First-principles data

Task: estimate the AM05 result for Ca2AuAsO6 (space group C2/m) (remark: doubtful: it includes the strain energy of another functional's geometry).
Answer: formation energy -1.7 eV/atom

Q: What does HSE06 give for a (100) film of PdCu3 (ca. 7 Å thick, outermost copper exchanged for zinc)?
A: The calculated band gap is 0.0 eV.

Task: estimate the SG4 result for BaSeAsPO8 (space group Cm).
Answer: highest zone-centre vibration of the computed cell 1086 cm⁻¹

Task: estimate the HSE12s result for the (1 0 0) surface of Zn4STe3 (space group I-42m) (14.7 Å thick layer) (remark: doubtful: differences from other cells or methods may come from unequal k-meshes, smearings or other settings).
Answer: calculated smallest direct gap 1.678 eV

Q: What does r2SCAN+rVV10 give for the (0 0 1) surface of FePdSb4 (space group P21/c) (12.8 Å thick layer)?
A: The work function is 4.3 eV.

Task: estimate the LDA result for the (1 0 0) surface of PdAu2Al6 (space group Immm) (6.3 Å thick layer) (remark: doubtful).
Answer: density of states within about 0.2 eV of the Fermi level 0.349 states/eV per atom

Task: estimate the r²SCAN result for the (1 0 0) surface of BaSiTe3 (space group P-1) (16.9 Å thick layer).
Answer: ionization energy 4.9 eV

Q: What does HSE12s give for the (110) surface of Fe5Pt4Pd (space group P2/m) (6.9 Å film)?
A: The work function is 4.5 eV.

Q: What does BEEF-vdW give for an In dopant on an Au site in BaAuZn2Ge (space group I4mm) (1-in-5 replacement)?
A: The density of states within about 0.4 eV of the Fermi level is 0.382 states/eV per atom.

Experiment gives TiNi (austenite, Pm-3m) a band gap of 0 eV (metallic, no gap).
Task: estimate the HSE06 result for TiNi (space group Cmcm).
Answer: calculated band gap 0.0 eV

Q: What does r2SCAN+D3(BJ) give for MoW2ZrS6Te2 (space group Imm2)?
A: The volume is 21 Å³/atom.

In the lab, CdZn4S5 (alloy, F-43m) shows a band gap of 3.25 eV (film, 190 nm, optical absorption).
Task: estimate the HISS result for the (1 0 0) surface of CdZn4S5 (space group Imm2) (7.7 Å thick layer).
Answer: calculated smallest direct gap 3.828 eV

Q: What does PBEsol give for HfZrSi4C6 (space group Cm)?
A: The hole mass (harmonic mean over directions) is 0.866 m_e, the shear modulus (Hill average) is 62.17 GPa, the Young's modulus (Hill average) is 168.1 GPa, the highest zone-centre vibration of the computed cell is 790.0 cm⁻¹, the energy of mixing from ZrSi2C3 and HfSi2C3 in the Imm2 structure is 0.195 meV/atom and the Poisson's ratio (Hill average) is 0.352.

Q: What does SevenNet-0 (machine-learned potential) give for Cs2PdTe2 (space group Immm)?
A: The formation energy is -0.9 eV/atom.

Task: estimate the LDA result for the (1 1 0) surface of W3Cr (space group Fm-3m) (8.7 Å thick layer) (remark: doubtful).
Answer: density of states within about 0.2 eV of the Fermi level 0.937 states/eV per atom

In the lab, Ca2ZnN2 (I4/mmm) shows an optical gap of 1.6 eV (roughly, an indirect gap, at 300 K, by diffuse reflectance, on a polycrystal).
Q: What does TPSS give for Ca2ZnN2 (space group I4/mmm)?
A: The calculated band gap is 0.7 eV.

Task: estimate the PBEsol result for the (110) surface of Co4Pt3Pd2Ni (space group P4/mmm) (7.5 Å film).
Answer: mean distance to the nearest neighbour 2.518 Å, distance between the film's outermost nuclei 5.699 Å and shortest distance between two atoms 2.483 Å

Q: What does optPBE-vdW give for V substituting for Ge in Tl2GeSe3 (space group P-1) (1 in 6)?
A: The net spin moment of the cell is 0.999 μB and the largest spin moment on one atom is 0.924 μB.

Task: estimate the PBEsol result for TiHfCN (space group P4/mmm).
Answer: volume 11 Å³/atom

Task: estimate the r²SCAN result for the (1 0 0) surface of BaMgBiF (space group P4/nmm) (7.0 Å thick layer).
Answer: electron affinity 2.5 eV

Task: estimate the HSE06 result for a (010) film of CuP4 (ca. 7 Å thick, outermost phosphorus exchanged for antimony).
Answer: work function 4.4 eV

Q: What does HSE06 give for the (100) surface of CdZn4S2Se3 (space group Imm2) (5.9 Å film)?
A: The calculated smallest direct gap is 2.834 eV.

Task: estimate the LDA (VWN)+SOC result for the (1 1 1) surface of Ti3Sb (space group Pm-3m) (7.1 Å thick layer).
Answer: density of states within about 0.2 eV of the Fermi level 1.457 states/eV per atom

Task: estimate the PBEsol result for CaZnSiGeN4 (space group I-4).
Answer: shear modulus (Hill average) 62.45 GPa, Young's modulus (Hill average) 164.8 GPa, elastic constant C11 274.4 GPa, elastic constant C12 99.27 GPa, elastic constant C13 138.0 GPa and elastic constant C33 144.8 GPa

Task: estimate the r²SCAN result for the (11-20) surface of HfTaB4 (space group P6/mmm) (6.2 Å thick layer).
Answer: surface energy 3.0 J/m2

Q: What does HISS give for N substituting for O (site 4 of 5) in Y4HfZrO10 (space group P-1) (1 in 20) (remark: doubtful)?
A: The calculated widest gap near the Fermi level is 3.697 eV.

Q: What does HSE12s give for a sheet of Hf5Se6Te4 (space group Cm) (1 layer) (remark: doubtful: this k-mesh is coarse for a metal)?
A: The ionization energy is 5.3 eV.

Q: What does PBEsol give for Ga14Se7BiTe13 (space group P1)?
A: The calculated widest gap near the Fermi level is 0.832 eV and the calculated gap between filled and empty levels is 0.000 eV.

Q: What does HSE12s give for the (1 1 0) surface of TiNbVIr (space group F-43m) (6.5 Å thick layer)?
A: The work function is 4.5 eV.

Q: What does HISS give for Ba5Ca (space group P-62m)?
A: The elastic constant C33 is 23.95 GPa, the elastic constant C44 is 4.38 GPa, the Poisson's ratio (Hill average) is 0.268, the longitudinal speed of sound in a polycrystal is 2.167 km/s, the transverse speed of sound in a polycrystal is 1.220 km/s and the elastic Debye temperature is 100.8 K.

Task: estimate the PET-OMat-S (machine-learned potential) result for a neutral As vacancy (next to 4 Al) in GaAl3N2As2 (space group P3m1) (32 atoms per supercell, pure elements as reference).
Answer: formation energy 1.4 eV

Q: What does r2SCAN+rVV10 give for the (010) surface of BaCaO2 (space group Pnma) (3.7 Å film)?
A: The surface energy is 0.8 J/m2.